Q: What does PBEsol give for AlGaN2 (space group Pmc21)?
A: The volume is 10.9 Å³/atom.

Q: What does r²SCAN give for a (0001)-oriented surface of Bi3Pt2Sb (space group #148) (7.9-Å-thick slab)?
A: The surface energy is 0.66 J/m2.

Task: estimate the MACE-MPA-0 (machine-learned potential) result for GeLu2O6Ti (space group #146).
Answer: bulk modulus 135 GPa

Task: estimate the LDA result for neutral Li in an interstitial position (Li_i) in α-quartz O2Si (space group #152) (27-atom cell, Si-rich growth conditions) (remark: doubtful: it includes the strain energy of another functional's geometry).
Answer: formation energy 0.83 eV

Q: What does r²SCAN give for a (100)-oriented surface of GeSi (space group #40) (hydrogen-terminated film, 3.9 Å thick)?
A: The distance between the film's outermost nuclei other than H is 1.958 Å and the shortest distance between two atoms other than H is 2.342 Å.

Q: What does r²SCAN give for the (11-20) surface of MgZnTe2 (space group P3m1) (6.6 Å film)?
A: The theoretical smallest direct gap is 2.862 eV.

Q: What does optB88-vdW give for PtS2Se2Sn (space group #6)?
A: The theoretical smallest direct gap is 0.543 eV.

Q: What does MACE-MPA-0 (machine-learned potential) give for the (110) surface of CrTaO4 (space group I41md) (4.6 Å film)?
A: The surface energy is 1.20 J/m2.

Q: What does PBE give for Mn at the Ti position (MnTi) in N2SiTi (space group #166) (1 out of 7)?
A: The lattice constant a is 2.784 Å, the lattice constant c is 15.54 Å, the mean distance from the doped site to its 6 nearest neighbours is 2.262 Å and the change in volume per atom is 0.213 %.

Task: estimate the PBEsol result for a (110)-oriented surface of AuIn (space group #123) (15.6-Å-thick slab).
Answer: mean distance to the nearest neighbour 2.922 Å, distance between the film's outermost nuclei 13.10 Å and shortest distance between two atoms 2.922 Å

Q: What does PBEsol give for YScAl2N4 (space group Pmm2) (remark: doubtful)?
A: The mean electronic relative permittivity is 8.332 and the long-wavelength refractive index (mean over directions) is 2.886.

Q: What does PET-OMAD-S (machine-learned potential) give for the (110) surface of Pb5S2Se3 (space group C2/m) (16.4 Å film)?
A: The surface energy is 0.41 J/m2.

Task: estimate the vdW-DF-C09 result for AlCu2GaSe4 (space group #82).
Answer: energy of mixing from CuAlSe2 and CuGaSe2 in the I-42d structure 1.898 meV/atom

Task: estimate the PBEsol result for a (001)-oriented surface of B1 LuS (10.6-Å-thick slab).
Answer: density of states within about 0.2 eV of the Fermi level 0.459 states/eV per atom

Task: estimate the PET-MAD-S 1.6 (machine-learned potential) result for N2NbTi (space group #123).
Answer: volume 10.2 Å³/atom

Task: estimate the PET-OMAD-S (machine-learned potential) result for a (0001)-oriented surface of phenacite-type Ge3N4 (4.6-Å-thick slab).
Answer: surface energy 2.17 J/m2

Task: estimate the r2SCAN+rVV10 result for a 2D sheet of C (space group #166) (thickness of 3 layers).
Answer: cleavage energy 0.39 J/m2

Task: estimate the PET-OMAD-S (machine-learned potential) result for the (11-20) surface of KYS2 (space group R-3m) (10.1 Å film).
Answer: surface energy 0.76 J/m2

Q: What does LDA give for the (100) surface of RhCuAl4 (space group I422) (5.9 Å film)?
A: The mean distance to the nearest neighbour is 2.439 Å, the distance between the film's outermost nuclei is 4.790 Å and the shortest distance between two atoms is 2.414 Å.

Task: estimate the r²SCAN result for neutral H in an interstitial position (H_i) in GeO8Sn3 (space group #47) (periodic cell with 24 atoms).
Answer: largest shift of a host atom 0.260 Å

Task: estimate the ADP (force field) result for a (11-20)-oriented surface of CuTa (space group #166) (7.0-Å-thick slab).
Answer: surface energy 2.21 J/m2

Task: estimate the rev-vdW-DF2 result for Al2GaN8Nb3 (space group #6).
Answer: energy of mixing from Ga3Nb3N8 and Al3Nb3N8 in the Pm structure -0.663 meV/atom

Task: estimate the r2SCAN+rVV10 result for BN (space group #42).
Answer: theoretical smallest direct gap 5.151 eV
When BN (hexagonal (h-BN), P63/mmc) is measured, the smallest direct gap is 6.4 eV (film, 300 K, photocurrent spectroscopy).

Q: What does PBEsol give for In2LiNaTe4 (space group #97)?
A: The hole mass (harmonic mean over directions) is 0.435 m_e and the highest zone-centre vibration of the computed cell is 189.9 cm⁻¹.